Simulation summary

formula; symmetry; system; functional; remark; volume [Å³/atom]; observed
CuFr2I6Mo; Fm-3m; at a pressure of 1.5 GPa; BEEF-vdW; not the ground state; 38; -
O5VW; Amm2; -; HISS; -; 12; -
SrSnC; P4/nmm; -; HSE06; -; 23; -
Y4ZrTiZn6; C2/m; -; HSE06; -; 21; -
WNbGeSi3; Cm; -; PBEsol; -; 14; -
RhSnTa; F-43m; biaxial ε∥ = +4.5%, (001) plane; PBEsol; -; 20; -
Ag2B; P63/mmc; -; rMS-RPBEl; -; 14; -
Pd; Fm-3m; +1.6% axial strain in the [111] direction; optB88-vdW; -; 15; unstrained Pd (Fm-3m): volume 14.71 Å³/atom (diffraction)
AgAuSc2; Fm-3m; -; PET-OMAD-S (machine-learned potential); -; 19; -
Al3Ga2InN6; P3m1; -; HSE06; -; 12; -
ordered In0.25Al0.75P0.75As0.25; Pmm2; biaxial ε∥ = -0.75%, (001) plane; r2SCAN; -; 22; -
C3Si2Zr; Imm2; biaxial ε∥ = -2.4%, (100) plane; r2SCAN; -; 12; -
Sn2C; I-4m2; -; MS-B86bl; -; 22; -
La2Zn2Zr3; R3m; -; HISS; -; 25; -
Ga2La; I41/amd; -; r2SCAN; -; 24; Ga2La (P6/mmm): volume 23.79 Å³/atom (diffraction)
Zr2Zn3Al; Pmm2; -; HSE12s; -; 18; -